Calculations on a (11-20) film of KCuTe (about 11 Å thick (on the ordered crystal's own axes), with Rb for the outermost K) with DFT (PBEsol) yield an E_vac − E_CBM of 2.42 eV. With r2SCAN meta-GGA, we obtain for radium incorporated on the potassium sublattice in BBe2F2KO3 in No. 155 (1-in-4 replacement) a theoretical largest gap near E_F of 6.367 eV and a theoretical energy gap between occupied and unoccupied states of 0.000 eV. Experiment gives undoped BBe2F2KO3 (R32) an optical gap of 8.43 eV (UV absorption edge).